Simulation summary

compound  space group  method  remark  result  lab value
1T-PtS2  P-3m1  r²SCAN-L  without LO-TO splitting  top optical phonon 329 cm-1  PtS2 (P-3m1): highest zone-centre phonon = 343 cm⁻¹ (film, Raman)
Sc5Ge3  P63/mcm  optB86b-vdW  -  volume 19.8 Å³/atom  -
Co3Lu  R-3m  LDA  -  lattice constant a 4.745 Å; lattice constant c 23.269 Å  a = 4.955, c = 24.101 Å (PuNi3 type, X-ray diffraction)
Heusler MnRu2Si  -  rev-vdW-DF2  -  energy of formation -0.43 eV/atom  -
LaSbS2Br2  P21/c  r²SCAN+D4  -  lattice constant a 8.798 Å; lattice constant b 9.263 Å; lattice constant c 17.398 Å; cell angle β 104.30 degrees  -
In2Te3  Imm2  PBEsol  -  volume 35.0 Å³/atom  In2Te3 (F-43m): volume = 35.18 Å³/atom (diffraction)
LaPdBi  F-43m  SCAN  -  calculated least direct gap 0.42 eV  -
ScCl3  R-3  optB88-vdW  -  lattice constant a 6.356 Å; lattice constant c 17.554 Å  a = 6.38, c = 17.79 Å (hexagonal)